We ran DFT (PBEsol) on a sheet of PtVSe2Te2 and found that its DOS within ~0.2 eV of E$_{F}$ is 0.554 states/eV per atom, its spin polarization ratio near the Fermi energy is 43.60 % and its maximum local spin moment is 0.751 μ_B.

We ran DFT (PBEsol) on CsRbNa2Cd2O4 (space group C2) (+1.2% biaxial strain in the (001) plane) and found that its electron effective mass is 0.30 m₀.

When rhombohedral TaNbV$_{2}$O$_{6}$ (space group R3) (ferromagnetic (0001) sheets with alternating magnetization) is calculated with r2SCAN meta-GGA, the maximum local spin moment is 2.257 μ_B and the energy relative to the ferromagnetically initialized configuration is 13.09 meV per V atom.

We ran DFT (PBEsol) on trigonal CoNi$_{4}$Cu$_{3}$ (space group P3m1) (lattice parameters set to CoAg$_{4}$Cu$_{3}$ values) and found that its mean nearest-neighbour distance is 2.450 Å and its ⟨d⟩ from the Ni site to its 12 NNs is 2.589 Å.

We ran WC on tetragonal CoNi$_{3}$Ge$_{2}$ (space group P4mm) (+2.4% equibiaxial strain in (001)) and found that its DOS within ~0.2 eV of E$_{F}$ is 0.737 states/eV per atom.

When tetragonal CS$_{2}$ (space group P4$_{2}$/mnm) (pressure: 2 GPa) is calculated with r²SCAN+rVV10, the (V − V$_{0}$)/V$_{0}$ is -16.39 %.

We ran rVV10 on C7H5Br2NO2 (space group P-1) (-3% uniaxial strain along [001]) and found that its directional harmonic mean hole mass ⟨1/m$_{h}$*⟩⁻¹ is 3.026 m₀, its energy difference ΔE with respect to the unstrained lattice is 0.167 meV per atom and its tension-positive uniaxial stress is -0.156 GPa.

We ran DFT-LDA on a nanosheet of InI$_{3}$ and found that its electron effective mass is 0.93 m₀.

We ran MACE-MPA-0 (machine-learned potential) on tetragonal SrRh$_{2}$SiGe (space group I4mm) and found that its enthalpy of formation is -0.9 eV atom⁻¹.

When Co2AuCu2In (space group P3m1) (at 4 GPa) is calculated with PBEsol+DMFT, the computed E$_{g}$ is 0.0 eV.

When orthorhombic NbMoSe$_{4}$ (space group Pmmn) is calculated with PET-OMAD-S (machine-learned potential) (remark: doubtful: it includes the strain energy of another functional's geometry), the enthalpy of formation is -0.8 eV atom⁻¹.

We ran DFT (PBEsol) on cubic YbCu$_{2}$ (space group Fd-3m) and found that its average volume per atom is 15 A^3/atom. Experimentally, YbCu2 (Imma) has a volume of 18.22 Å³/atom (diffraction).

We ran r2SCAN meta-GGA on rhombohedral VPd$_{2}$Au (space group R-3m) and found that its average volume per atom is 15 A^3/atom.

When cubic PdCo$_{4}$Ag (space group F-43m) is calculated with TPSS, the DOS within ~0.2 eV of E$_{F}$ is 1.323 states/eV per atom, the spin polarization ratio near the Fermi energy is -79.07 % and the maximum local spin moment is 1.809 μ_B.

When B6As5Sb (space group Cm) (-2% biaxial strain in the (001) plane) is calculated with CHGNet 0.3.0 (machine-learned potential), the average volume per atom is 15 A^3/atom.

We ran HSE06 hybrid DFT on B6PBi3Sb2 (space group P3m1) and found that its enthalpy of formation is 0.5 eV atom⁻¹.

We ran HSE06 hybrid DFT on Ta3Nb7 (space group C2/m) and found that its DOS within ~0.2 eV of E$_{F}$ is 1.169 states/eV per atom.

When triclinic AgSb$_{2}$Br$_{12}$ (space group P-1) (-1.2% equibiaxial strain in (001)) is calculated with HISS, the computed E$_{g}$ is 0.0 eV.

We ran MACE-MPA-0 (machine-learned potential) on CaCdTi4O8 (space group Amm2) and found that its enthalpy of formation is -2.8 eV atom⁻¹.

We ran r²SCAN+rVV10 on triclinic Na$_{4}$AlGa$_{3}$O$_{8}$ (space group P1) (remark: doubtful: it includes the strain energy of another functional's geometry) and found that its enthalpy of formation is -2.3 eV atom⁻¹.

When orthorhombic CdSnP$_{2}$ (space group Pmn2$_{1}$) is calculated with SevenNet-0 (machine-learned potential), the energy relative to the I-42d ordering is 45.37 meV per atom.

When monoclinic ZrTi$_{3}$O$_{8}$ (space group Pm) (+1.2% axial strain in the [010] direction) is calculated with DFT (PBEsol), the average volume per atom is 12 A^3/atom.

We ran DFT (PBEsol) on monoclinic Sc$_{4}$TeSe$_{5}$ (space group C2) (+3.6% axial strain in the [100] direction) (remark: doubtful) and found that its electron effective mass is 1.22 m₀.

We ran r2SCAN meta-GGA on La2NiHgO6 (space group R-3) and found that its directional harmonic mean hole mass ⟨1/m$_{h}$*⟩⁻¹ is 1.085 m₀.